DFT results

formula	symmetry	system	observed	functional	remark	result
LaNbO₄	No. 88	+3% [001] uniaxial strain	LaNbO4 (C2/c): optical gap = 4.35 eV (from a fit that allows for excitons, at an unstated temperature, by diffuse reflectance, on a powder)	HISS+SOC	-	calculated band gap 6.6 eV
Ti₃MoN₂	No. 74	lattice parameters set to HfTi₃N₂ values	-	HSE12+SOC	-	calculated band gap 0.0 eV
Hf4AgCu	P4/mmm	-	-	PBEsol	-	single-crystal elastic constant C33 167.2 GPa; single-crystal elastic constant C44 76.53 GPa; directionally averaged bare plasma frequency 3.219 eV; ħω_p,ab 3.357 eV; bare c-axis plasma frequency ωp,c 2.923 eV; ρ × λ (directional average) 19.35 10⁻¹⁶ Ω m²
HfV₄	No. 12	-	-	PBEsol+DMFT	-	largest lasting magnetic moment of any d shell in the paramagnetic regime 0.391 Bohr magnetons; largest instantaneous d-shell moment m_inst 1.952 Bohr magnetons; mass enhancement factor 1.337
Ba₂MgS₂Cl₂	No. 139	-	-	r2SCAN	-	mean atomic volume 28 Å3/atom
MgLaScCd	No. 216	-1% [100] uniaxial strain	-	PBEsol	-	electronic density of states near the Fermi level (within about 0.2 eV) 1.214 states/eV per atom; avg. Fermi velocity vF 2.446 10⁵ m/s; energy difference ΔE with respect to the unstrained lattice 0.426 meV/atom; uniaxial stress (tension positive) -0.542 GPa
V₃Se₂	No. 139	-	-	LDA	-	electronic density of states near the Fermi level (within about 0.2 eV) 0.632 states/eV per atom
InGa₅Sb₆	No. 156	-	-	r2SCAN+D4	-	formation energy from the elements -0.2 eV/atom
Ga3Al2N4P	Cm	+1% biaxial strain in the (010) plane	-	r2SCAN	-	mean atomic volume 13 Å3/atom
Cs3H2I	P-3m1	-	-	r2SCAN	-	calculated band gap 3.1 eV
InAl₂NP₂	No. 44	(001) in-plane biaxial strain of -1.5%	-	PET-OMat-S (machine-learned potential)	-	energy difference ΔE with respect to the unstrained lattice 3.418 meV/atom; mean in-plane normal stress in the tension-positive convention -1.963 GPa
ilmenite-type CaSnO₃	-	-	band gap = 4.4 eV (powder, optical absorption)	HSE06	-	calculated band gap 4.9 eV
K₂AgSbO₄	No. 82	(001) in-plane biaxial strain of -1%	-	r2SCAN	-	energy difference ΔE with respect to the unstrained lattice 0.779 meV/atom; mean in-plane normal stress in the tension-positive convention -0.660 GPa
MoPt3	P4/mmm	-	-	PBEsol	-	mean atomic volume 15 Å3/atom
Co5Si	Amm2	-	-	HISS	doubtful: the cell isn't fully relaxed	calculated band gap 0.0 eV
YPdLi₄	No. 216	-	-	HSE06	-	electronic density of states near the Fermi level (within about 0.2 eV) 0.746 states/eV per atom; single-crystal elastic constant C11 43.43 GPa; single-crystal elastic constant C12 33.31 GPa; single-crystal elastic constant C44 -29.65 GPa
ScAg₄Al	No. 216	-	-	SevenNet-0 (machine-learned potential)	-	polycrystalline shear modulus in the Voigt-Reuss-Hill approximation 22.10 GPa; E_Hill 61.79 GPa; single-crystal elastic constant C11 116.0 GPa; single-crystal elastic constant C12 93.21 GPa; single-crystal elastic constant C44 34.35 GPa; Hill-averaged Poisson ratio 0.398
LaMg₄Ge₃	No. 123	-	-	vdW-DF-C09	-	electronic density of states near the Fermi level (within about 0.2 eV) 0.359 states/eV per atom
rutile SnO₂	No. 136	+1.6% [110] uniaxial strain	-	PET-OMat-S (machine-learned potential)	-	frequency of the lowest Γ-point optical mode (negative values denote imaginary frequencies) -36.53 cm^-1
Ti₂VGeSi₅	No. 5	-	-	r2SCAN	-	electron-phonon mass enhancement parameter λ 0.252; mean free path of electrons at 300 K 12.99 nm
GeSi₅	No. 44	-	-	evGW0@PBEsol	-	calculated band gap 1.0 eV
NbFeCoSi	F-43m	-	-	MACE-MPA-0 (machine-learned potential)	without LO-TO splitting	highest Γ-point phonon frequency 303 cm^-1
ordered Cs₀.₅Rb₀.₅LiHgSe₂	No. 35	-	-	PBEsol	-	formation energy from the elements -0.9 eV/atom
Ta₂Se	No. 129	ε_biax = +3% in the (001) plane, all other strains zero	-	rVV10	-	frequency of the lowest Γ-point optical mode (negative values denote imaginary frequencies) 40.90 cm^-1
Mg₂AsPS₆	No. 146	-	-	HSE06+D3(BJ)	without LO-TO splitting	highest Γ-point phonon frequency 594 cm^-1
ordered Ba₀.₅Sr₀.₂₅Ca₀.₂₅	No. 216	-	-	LAK	-	electronic density of states near the Fermi level (within about 0.2 eV) 1.307 states/eV per atom
BaAuSn	No. 194	(112̄0) in-plane biaxial strain of +0.75%	-	HSE06	-	calculated band gap 0.0 eV
PbF₄	No. 139	(001) in-plane biaxial strain of +1.5%	unstrained PbF4 (I4/mmm): c = 8.064 Å (powder, Guinier-de Wolff X-ray diffraction)	rev-vdW-DF2	doubtful	lattice parameter c 7.984 Å
Fe3Al2Sn	P-3m1	-	-	PET-OMat-S (machine-learned potential)	-	frequency of the lowest Γ-point optical mode (negative values denote imaginary frequencies) 147.3 cm^-1
VTaRh₆	No. 123	-	-	SCAN+rVV10	-	calculated band gap 0.0 eV
wurtzite MgTe	No. 186	under 4 GPa pressure	MgTe (β, wurtzite, P63mc) at ambient pressure: band gap = 3.49 eV (direct)	sX-LDA	-	calculated lowest direct bandgap 3.503 eV
Zn₅InGe	No. 123	lattice parameters set to Au₅InGe values	-	HSE06	doubtful	electronic density of states near the Fermi level (within about 0.2 eV) 0.299 states/eV per atom